PBE+D3(BJ) predicts that a sheet of GeCrTe3 (space group No. 148) (1 layer thick) has a ΔEf of -0.07 eV/atom.
GGA-PBEsol gives Ge5Si (space group No. 156) a cell parameter a of 3.984 angstrom and a unit-cell edge length c of 9.718 angstrom.
PET-OMAD-S (machine-learned potential) gives wurtzite AlN (space group P63mc) a ΔEf of -1.49 eV/atom. In experiments on AlN (P63mc), the formation enthalpy is -318 kJ/mol (hexagonal, 298 K).
optB86b-vdW gives TaW2Si6 (space group No. 69) (remark: doubtful: it includes the strain energy of another functional's geometry) a ΔEf of -0.34 eV/atom.
r2SCAN+rVV10 gives the (11-20) surface plane of MoP (space group No. 187) (film 4.8 angstroms in thickness) a calculated bandgap energy of 0.00 eV. As measured, bulk MoP (P-6m2) has a band gap of 0 eV (a metal, no gap).
r²SCAN predicts that a neutral Ge vacancy (site 5 of 5) in Pb2Ge5Si5 (space group No. 156) (calculated in a cell of 36 atoms) has a mean outward displacement of first-shell atoms from the defect site of -0.255 angstrom and a greatest distance moved by any host atom of 0.285 angstrom.
r2SCAN+rVV10 predicts that a sheet of 2H-WSSe (space group P63mc) (1 layer) (remark: doubtful) has a VBM depth below vacuum of 5.31 eV.
GGA-PBE gives the (10-10) surface of NiAs-type RhBi (space group P63/mmc) (3.6 Å film) an electronic DOS in a window of about ±0.2 eV centered on the Fermi energy of 1.500 states/eV per atom.
LDA gives a sheet of WMoTe4 (space group No. 31) (1 layer thick) (remark: doubtful: it includes the strain energy of another functional's geometry) a ΔEf of -0.05 eV/atom.
GGA-PBE predicts that the (110) surface plane of chalcopyrite LiGaTe2 (film 9.1 angstroms in thickness) has a VBM depth below vacuum of 5.61 eV.
CHGNet 0.3.0 (machine-learned potential) predicts that BC8 Sn has a mean atomic volume of 33.6 Å³ per atom. As measured, Sn (I41/amd) has a volume of 27.06 Å³/atom (298 K, diffraction).
GGA-PBEsol gives HfSiO4 (space group F-43m) a cell parameter a of 8.195 angstrom.
PET-OMAD-S (machine-learned potential) gives In8As3PSb4 (space group No. 156) a ΔEf of -0.10 eV/atom.
HSE03 predicts that LaYGeO5 (space group No. 7) has a calculated largest spacing between adjacent energy levels near the Fermi level of 5.449 eV and a calculated energy gap between occupied and unoccupied states of 5.449 eV.
RPBE predicts that the (11-20) surface plane of AlB2P3 (space group No. 156) (film 8.5 angstroms in thickness) (remark: doubtful: it includes the strain energy of another functional's geometry) has a surface energy of 0.78 J/m².
SCAN gives the (001) surface of AgReO4 (space group I41/a) (11.3 Å film) a calculated bandgap energy of 2.19 eV.
LAK predicts that Te3Se5 (space group Pm-3m) has a mean atomic volume of 27.2 Å³ per atom.
PET-OMat-S (machine-learned potential) predicts that the (001) surface plane of C11b TaNi2 (film 3.9 angstroms in thickness) has a surface energy of 2.38 J/m².
GGA-PBE predicts that the (110) surface plane of bcc Fe (space group No. 229) (film 13.8 angstroms in thickness) has a WF of 4.80 eV. When it is measured, the work function is 5 eV (single crystal, (110) face, clean surface).
GGA-PBEsol gives Mg2CdZn3O6 (space group No. 8) a Hill-averaged shear modulus GH of 35.43 GPa, a Young's modulus E in the Hill approximation of 97.25 GPa and a ν_VRH of 0.372.
r²SCAN predicts that the (001) surface plane of In (space group No. 229) (film 11.2 angstroms in thickness) has a mean nearest-neighbour distance of 3.200 angstrom, a separation of the film's two opposite outermost atomic planes of 9.030 angstrom and a closest atom–atom distance of 3.199 angstrom.
PET-OMAD-S (machine-learned potential) gives In substituting for Cd (site 3 of 3) in CdZnTe2 (space group No. 156) (1 out of 9) a substitution energy E_sub of 0.42 eV.
MACE-MPA-0 (machine-learned potential) gives the (11-20) surface plane of NbCu (space group No. 194) (film 8.0 angstroms in thickness) a surface energy of 0.65 J/m².
GGA-PBEsol predicts that a (111) film of Ni3Fe (thickness ~10 Å, Pt replacing the outermost Ni atoms) has an electronic DOS in a window of about ±0.2 eV centered on the Fermi energy of 0.764 states/eV per atom and a max. atomic spin moment ms of 3.009 Bohr magnetons.